First-principles data

Calculations on MnPt₂Se₆ [C2/m] (temperature: 300) with hybrid DFT (HSE06) (remark: without scattering by electrons or spins, k-mesh untested) yield a κ_ph at 300 K along the most thermally conductive direction, from the BTE at the HSE06 level of 6.51 W/mK, an average lattice thermal conductivity without isotope scattering at 300 K from the Boltzmann transport equation using HSE06 of 3.54 W/mK, a phonon thermal conductivity along a at 300 K from the BTE with HSE06 force constants of 2.88 W/mK, a lattice thermal conductivity κ_b at 300 K from HSE06 BTE calculations of 6.51 W/mK and a component of the lattice thermal conductivity tensor along c at 300 K (DFT-HSE06, BTE) of 1.06 W/mK.

Calculations on Nb₄C₃ [C2/m] with DFT (r2SCAN) yield a modulus of rigidity (G) of 147 GPa and an elastic modulus (E) of 369 GPa.

With r2SCAN+rVV10, we obtain for Sc3MgAu4 [Im-3m] a theoretical band-gap energy of 0.00 eV.

With DFT (r2SCAN), we obtain for Pr₁₂Ni₆Zn [Im3̄] an average volume per atom of 26.8 Å³ per atom.

Calculations on the (121) surface of NdFeO3 [Pnma] with r2SCAN+U (remark: 4f levels left out) yield an E_vac − E_VBM of 5.81 eV.

Calculations on Li₄Mo₃O₈ [C2] with r2SCAN+U with independent particles and r2SCAN+U's gap, where absorption reaches 1 per μm (remark: by direct transitions alone, 0.50 eV above the indirect gap) yield a photon energy at α = 1 × 10⁴ cm⁻¹ of 1.91 eV.

Calculations on CaMg₃(CO₃)₄ [R32] with DFT (r2SCAN) yield a compression modulus of 110 GPa.

Calculations on NbNi2Al5 [I4/mmm] with r2SCAN+rVV10 yield a magnetic moment of 0.00 Bohr magnetons per atom.

Calculations on SrHfO3 [Pnma] with hybrid DFT (HSE06) yield a theoretical smallest valence-to-conduction band separation at the same k-point of 5.88 eV. Measurements on SrHfO3 (Pnma) find a band gap of 6.1 eV (film, spectroscopic ellipsometry).

Calculations on V₄O₅F₇ [P1] with r2SCAN+U yield a compression modulus of 34 GPa.

With BSE on r2SCAN, we obtain for BeSiP₂ [I4̄2d] a phosphorus K-edge XANES linear dichroic signal of 0.04 Mb and an energy of the first P K-edge peak below the conduction band minimum (BSE) of -0.7 eV.

Calculations on Mn₃Ga₂Al₂ [C2/m] with DFT (r2SCAN) yield a site magnetic moment (max.) of 3.25 μ_B, a μ_0M of 0.00 T, an absolute value of the spin polarization at E_F of 0.00 % and an energy by which FM order is favored over the best competing order of -84 meV per magnetic atom.